## ordered AlAs0.5Sb0.5 (space group P-4m2, #115), ε_[001] = -1.2%, uniaxial
GW (G0W0 from PBE) results
calculated bandgap energy: 1.29 eV

## lead titanate (PbTiO3) (space group P4mm, #99), (001) in-plane biaxial strain of +1%
r2SCAN0 results
calculated bandgap energy: 3.90 eV

## K (space group Im-3m), -1.6% biaxial strain in the (110) plane
r²SCAN results
calculated bandgap energy: 0.00 eV
lab value: unstrained K (bcc, Im-3m): band gap 0 eV (a metal, no gap)

## zinc germanium nitride (ZnGeN2) (space group R-3m, #166)
HSE06@PBE results
calculated bandgap energy: 1.83 eV
lab value: ZnGeN2 (Pna21): band gap 3.2 eV (powder, diffuse reflectance at room temperature)

## D022 VAl3 (space group I4/mmm), -1.6% uniaxial strain along [110]
r²SCAN results
calculated bandgap energy: 0.00 eV

## Al3BAs4 (space group P-43m, #215)
GGA-PBE results
calculated bandgap energy: 0.58 eV

## YTlSe2 (space group R-3m, #166)
HSE06@PBE results
calculated bandgap energy: 1.67 eV

## rhombohedral aluminum carbide (space group R-3m, #166), ε_[0001] = +2.4%, uniaxial
GGA-PBE results
calculated bandgap energy: 1.27 eV
lab value: unstrained Al4C3 (R-3m): band gap 2.0 eV (approximate value)

## ordered Mg0.5Zn0.5O (space group R-3m, #166), (0001) in-plane biaxial strain of +4.5%
HSE06@PBE results
calculated bandgap energy: 3.92 eV
lab value: Mg0.5Zn0.5O (alloy): band gap 4.5 eV (film)

## VZrCSi (space group P4/mmm, #123), at the lattice parameters of HfZrCSi
GGA-PBE results
calculated bandgap energy: 0.00 eV

## rock-salt calcium selenide, -3% biaxial strain in (001), no Poisson relaxation
PBE0 results
calculated bandgap energy: 3.44 eV
lab value: unstrained CaSe (NaCl structure, Fm-3m): band gap 3.85 eV (2 K, indirect, X-Gamma)

## aluminum phosphate (AlPO4) (space group I-4, #82), under 4 GPa pressure
GGA-PBEsol results
calculated bandgap energy: 6.13 eV
lab value: AlPO4 (phase not stated) at ambient pressure: optical gap 8.1 eV

## Li2CuGe (space group F-43m, #216)
GGA-PBEsol results
calculated bandgap energy: 0.00 eV

## B3 beryllium selenide, under 12 GPa pressure
HSE06+D3(BJ) results
calculated bandgap energy: 3.17 eV
lab value: BeSe (F-43m) at ambient pressure: band gap 4.0 eV

## AgCuTi2 (space group P3m1)
WC results
calculated bandgap energy: 0.00 eV

## BeZnSeTe (space group R3m, #160)
HSE06@PBE results
calculated bandgap energy: 2.33 eV